DFT results

Crystal; Space group; Case; Method; Remark; VBM depth below vacuum [eV]; lab value
In2AlAs2Sb(100) surface; Imm2, No. 44; d_slab = 6.5 Å; HSE06+D3(BJ); -; 5.27; -
ordered Ga0.6Al0.4P0.8As0.2(11-20) surface; R3m, No. 160; d_slab = 3.9 Å; DFT (PBE); -; 5.70; -
3R-WS2; R3m, No. 160; atomically thin sheet, 2L; PBE+D3(BJ); doubtful; 5.19; WS2 (R3m): ionisation energy 5.74 eV (film, 1 layer)
CdHgZnTe3(11-20) surface; P3m1, No. 156; d_slab = 6.7 Å; DFT (PBEsol); -; 5.13; -
PbSiCTe; -; neutral vacant Pb site (VPb) in a sheet, 36-atom host supercell; hybrid DFT (HSE06); doubtful: the step to a band edge, which was taken from another method's bands, may not hold here; 4.59; -
fergusonite YNbO4(010) surface; C2/c, No. 15; d_slab = 5.5 Å; DFT (PBE); -; 6.81; -
GaSe; P-6m2, No. 187; atomically thin sheet, 1L; PBE0@PBE; -; 6.67; GaSe (P-6m2): ionisation energy 5.4 eV (ultraviolet photoemission in ultrahigh vacuum)
InGaAlN3(11-20) surface; P3m1, No. 156; d_slab = 9.9 Å; DFT (LDA); -; 5.65; -
YAlO3(11-20) surface; R-3c, No. 167; d_slab = 5.3 Å; BLYP; -; 5.92; -
LiAgReI6; R3; sheet, 1 layer; rev-vdW-DF2; -; 5.80; -
BaPbS2(11-20) surface; R-3m, No. 166; d_slab = 4.3 Å; HSE06@PBE; -; 4.69; -
Sb2SeTe2; Pm; sheet, 2 layers; DFT (LDA); doubtful; 5.28; -
CdAs(010) surface; Pbca, No. 61; d_slab = 7.8 Å; hybrid DFT (HSE06); -; 4.92; -
ordered Mg0.5Cd0.5Se(11-20) surface; P3m1, No. 156; d_slab = 10.7 Å; DFT (LDA); -; 6.17; -
CdI2; R-3m; sheet, 3 layers; PBE+D3; -; 6.23; -
tetragonal SrTiO3(100) surface; -; d_slab = 5.5 Å; DFT (PBEsol); -; 5.56; SrTiO3 (cubic perovskite, Pm-3m): ionisation energy 7.5 eV ((001) face, photoelectron spectroscopy)